First-principles data

Within DFT-r2SCAN, intermetallic ZrGaAl$_2$ (space group I4/mmm) (under 20 GPa pressure) is found to have a unit cell dimension a of 3.749 Å, a c lattice constant of 8.662 Å, a volumetric mass density of 5.863 g/cm^3, a mean nearest-neighbour distance of 2.651 Å, a minimum first-shell distance around Ga of 2.651 Å and a distance from gallium to the furthest atom in its first coordination sphere of 2.864 Å.
Within mBEEF, Li$_3$Nb$_3$Fe$_2$OsSn$_3$ (space group Imm2) is found to have a theoretical E$_{gap}$ of 0.69 eV.
Within DFT (LDA), cubic spinel Zn2GeO4 (space group Fd-3m) (remark: doubtful: it includes the strain energy of another functional's geometry) is found to have a formation energy of -1.82 eV atom⁻¹.
InGaAt6 (space group C2) was studied in RS-DDH+SOC, where its theoretical direct band gap equals 0.873 eV.
Within PET-OMat-S (machine-learned potential), Zr$_3$TaC$_2$N$_2$ (space group R-3m) (under biaxial strain of +3% in the (0001) plane, other dimensions fixed) is found to have a lowest q = 0 optical phonon frequency ν$_{opt}$ (minus sign if imaginary) of 92.91 cm⁻¹.
B2 strontium monotelluride was studied in DFT-HSE06, where its theoretical direct band gap equals 1.078 eV. In experiments on SrTe (Fm-3m), the smallest direct gap is 3.6 eV (optical spectroscopy).
Within DFT-PBEsol, SrUO4 (space group R-3m) is found to have a formation energy of -3.25 eV atom⁻¹. Measurements on it find a formation enthalpy of -1989.6 kJ/mol, or -3.4368 eV/atom (α, 298.15 K, critically selected value from earlier measurements).
potassium gallium chloride (K$_2$GaCl$_5$) (space group I4mm) was studied in r²SCAN+D3(BJ)-ATM, where its mean high-frequency relative permittivity equals 2.539, its polarization-averaged long-wavelength refractive index equals 1.593 and its optical birefringence (extraordinary minus ordinary) equals -0.058.
HIrS2 (space group P3m1) was studied in TASK, where its hole effective mass m$_h$* harmonically averaged over directions equals 0.873 m0.
Within DFT-r2SCAN, NiAsS (nickel sulfarsenide) (space group Pmn2$_1$) is found to have a formation energy of -0.39 eV atom⁻¹.
titanium tantalum carbide (TiTa$_2$C$_2$) (space group Immm) (constrained to the HfTa$_2$C$_2$ lattice) was studied in PET-OMAD-S (machine-learned potential), where its lowest q = 0 optical phonon frequency ν$_{opt}$ (minus sign if imaginary) equals 160.8 cm⁻¹.
Within DFT-PBEsol, CuGa$_2$AsS$_2$ (space group I-4m2) is found to have a modulus of rigidity (Hill average) of 38.13 GPa, a VRH-averaged elastic modulus E of 98.60 GPa, an elastic stiffness coefficient c$_{11}$ of 142.5 GPa, an elastic stiffness coefficient c$_{12}$ of 33.91 GPa, an elastic stiffness coefficient c$_{13}$ of 62.53 GPa and an elastic stiffness coefficient c$_{33}$ of 111.5 GPa.